Task: estimate the HSE06 hybrid DFT result for phosphorus oxynitride (space group Cc).
Answer: formation enthalpy -1.2 eV per atom
In experiments on PON (alloy, I-42d), the formation enthalpy is -371.7 kJ/mol (298 K, high-temperature solution calorimetry in sodium molybdate melt).

Task: estimate the r²SCAN+rVV10 result for KVOF₃ (space group Pc).
Answer: magnetization M 0.0 μB per atom

Q: What does DFT (PBE) give for AlCrS₃ (space group C2)?
A: The formation enthalpy is -0.8 eV per atom.

Task: estimate the r2SCAN meta-GGA result for MnVO₃ (space group R3̄).
Answer: maximum atomic magnetic moment μ_max 3.90 Bohr magnetons and μ0M 0.00 T

Q: What does r²SCAN+rVV10 give for CaHg₂Sb (space group Cmcm)?
A: The ρ is 9.19 g/cm^3, the energy relative to the most stable decomposition products is 67 meV atom⁻¹, the atomisation energy per atom is 2.12 eV per atom and the total density of states (TDOS) at EF is 0.29 per eV per atom.

Task: estimate the r²SCAN+U result for Cs₂KNiF₆ (space group Fm3̄m).
Answer: formation enthalpy -2.7 eV per atom

Q: What does r²SCAN+rVV10 give for TaCCl (space group Pmmn)?
A: The mean atomic volume is 18 Å³ per atom.

Q: What does r2SCAN meta-GGA give for ScTi3S6 (space group P1)?
A: The ρ is 3.38 g/cm^3, the energy relative to the most stable decomposition products is 29 meV atom⁻¹, the atomisation energy per atom is 5.33 eV per atom and the total density of states (TDOS) at EF is 0.34 per eV per atom.

Q: What does r2SCAN meta-GGA give for Li₂RuZn₃ (space group P3̄m1)?
A: The mean atomic volume is 14 Å³ per atom.

Q: What does r²SCAN+rVV10 give for CsBaBi (space group P6̄2m)?
A: The magnetization M is 0.0 μB per atom.

Task: estimate the r2SCAN meta-GGA result for CaLaW4Si4C2 (space group P4/mmm) (no spin).
Answer: formation enthalpy -0.3 eV per atom

Q: What does r²SCAN+rVV10 give for KCoAs (space group P4/nmm)?
A: The magnetization M is 0.0 μB per atom.

Task: estimate the HSE06 hybrid DFT result for TlInO₂Cl₂ (space group P2/c).
Answer: calculated min. direct gap 2.68 eV

Task: estimate the rev-vdW-DF2 result for antimony selenoiodide (space group R3̄m).
Answer: formation enthalpy -0.3 eV per atom
Measurements on SbSeI (Pnma) find a formation enthalpy of -22.3 kcal/mol (vapour pressure measurement).

Q: What does r²SCAN+U give for NaCrO2(SO4) (space group Ama2)?
A: The maximum atomic magnetic moment μ_max is 0.70 Bohr magnetons, the μ0M is 0.00 T and the energy of the lowest non-ferromagnetic order relative to the ferromagnetic state is -85.9 meV per magnetic atom.

Task: estimate the r²SCAN+U result for LiFe₃O₄ (space group Pmmn).
Answer: formation enthalpy -1.7 eV per atom

Q: What does PBEsol+DMFT at 600 K, paramagnetic give for hollandite KV₄O₈ (double counting: following, kelvin: 600)?
A: The gap in the paramagnetic DMFT spectral function is 0.0 eV, the effective mass enhancement from dynamical mean-field theory is 3.2, the linear specific-heat coefficient γ (DMFT, per f.u.) is 117.5 mJ/(mol K²), the DMFT long-time local moment along one axis in the paramagnetic state, maximum over sites is 1.1 Bohr magnetons and the largest unscreened (instantaneous) local moment along one axis within DMFT is 1.68 Bohr magnetons.

Task: estimate the r2SCAN meta-GGA result for VMn2B3 (space group Cmcm).
Answer: mean atomic volume 9 Å³ per atom

Q: What does r2SCAN meta-GGA give for ZrZnGe (space group P4/nmm) (no spin)?
A: The ρ is 7.39 g/cm^3, the atomisation energy per atom is 4.23 eV per atom and the total density of states (TDOS) at EF is 0.32 per eV per atom.

Task: estimate the a learned potential result for LaMn2Ni3 (space group P6/mmm) (pair: Mn Ni).
Answer: lowest energy to swap two atoms with a machine-learned force field (MLFF-optimized cells, not reoptimized by DFT) 0.50 eV and MLIP energy of the most stable alternative ordering relative to the crystal (smallest cells, or any cell if clearly below the crystal, relaxed with the MLIP but not DFT) -4 meV atom⁻¹

Task: estimate the r²SCAN+D4 result for Pt₂AlBr₇ (space group P1̄).
Answer: formation enthalpy -0.6 eV per atom

Q: What does r2SCAN meta-GGA give for SrPbLuTaO₆ (space group R3)?
A: The calculated band gap Eg is 4.0 eV.

Task: estimate the HSE06 hybrid DFT result for chalcopyrite AgFeSe₂.
Answer: magnetization M 0.0 μB per atom

Q: What does HSE06 under pressure (with r²SCAN+rVV10's cells and pressures) give for Sr₃CaSiI₄ (space group C2/m)?
A: The HSE06 minimum direct gap deformation potential dE_g^dir/d ln V is 3.50 eV.

Task: estimate the r²SCAN+rVV10 result for 6R-PbI2 (space group R-3m).
Answer: bulk modulus B0 14 GPa
In the lab, PbI2 (P-3m1) shows a bulk modulus of 15.3 GPa.

Q: What does HSE06 hybrid DFT give for Na₂CaSnS₄ (space group I4̄2m)?
A: The calculated band gap Eg is 3.2 eV.

Q: What does r2SCAN meta-GGA give for vanadium diboride (space group R3̄m)?
A: The ρ is 4.85 g/cm^3, the energy relative to the most stable decomposition products is 97 meV atom⁻¹, the atomisation energy per atom is 6.36 eV per atom and the total density of states (TDOS) at EF is 0.15 per eV per atom.
Experimentally, VB2 (P6/mmm) has a cohesive energy of 438.2 kcal/mol (derived from the formation enthalpy). Experimentally, VB2 (hexagonal, P6/mmm) has a density of 5.1 g/cm³ (theoretical density).

Task: estimate the DFT (PBE) result for cobalt pyrovanadate (space group C2/m).
Answer: magnetization M 0.0 μB per atom

Q: What does PBE against the same mixture give for Rb₂HfZr₃O₉ (space group R3m) (compare: mixture)?
A: The formation energy from competing phases (GGA-PBE) is 27 meV atom⁻¹.

Q: What does r²SCAN+U give for iron(III) fluoride (space group P2₁)?
A: The mean atomic volume is 12 Å³ per atom.
As measured, FeF3 (R-3c) has a volume of 12.98 Å³/atom (diffraction).

Task: estimate the r²SCAN+rVV10 result for beta-Fe₂O(PO₄).
Answer: formation enthalpy -2.0 eV per atom

Q: What does r²SCAN+U give for CoCrO₂(OH)₂ (space group Fdd2)?
A: The ρ is 4.98 g/cm^3 and the energy relative to the most stable decomposition products is 24 meV atom⁻¹.